DFT (PBE) run on (1 1 0) rock-salt HfN surface in Fm-3m, No. 225, d_slab = 8.0 Å finished: mean distance to the nearest neighbour = 2.180 Å, distance between the film's outermost nuclei = 6.248 Å, shortest distance between two atoms = 2.136 Å
MACE-MPA-0 (machine-learned potential) run on ordered Zr₀.₅Ti₀.₅O₂ in I-4m2, No. 119 finished: formation energy = -3.3 eV/atom [experiment: ZrTiO4 (alloy, Pbcn): formation enthalpy -2024 kJ/mol (298.15 K, oxide-melt solution calorimetry)]
DFT (PBEsol) run on ordered W₀.₅Mo₀.₅Al₅ in P312, No. 149, neutral Al vacancy (site 4 of 5), calculated in a cell of 36 atoms finished: mean outward shift of the defect site's first shell of neighbours = -0.036 Å, largest shift of a host atom = 0.128 Å
DFT (PBE) run on ScAlO3 in R3c, (11-20) surface, 7.6 Å film finished: ionization potential = 6.6 eV
PET-OMat-S+D3(BJ) (machine-learned potential) run on AlGa₃P₃As in R3m, No. 160, neutral P vacancy (site 2 of 3), 32-atom simulation cell, with respect to the elemental phases finished: formation energy = 3.2 eV
HSE06@PBE run on 3R-MoSe₂, two-dimensional (2D) nanosheet, 4-layer finished: computed band gap = 1.4 eV [experiment: MoSe2 (R3m): optical gap 1.54 eV (nanostructure, 1 layer, photoluminescence)]
DFT (PBEsol) run on (1 1 0) NbBiTe₄ surface in Imma, No. 74, d_slab = 8.5 Å finished: surface energy = 0.3 J/m2
PBE+D3(BJ) run on SnSSe in P-3m1, No. 164, As-on-Se substitution, 1 of 8 replaced finished: lattice constant a = 3.736 Å, mean distance from the doped site to its 3 nearest neighbours = 2.749 Å, change in volume per atom = -0.592 %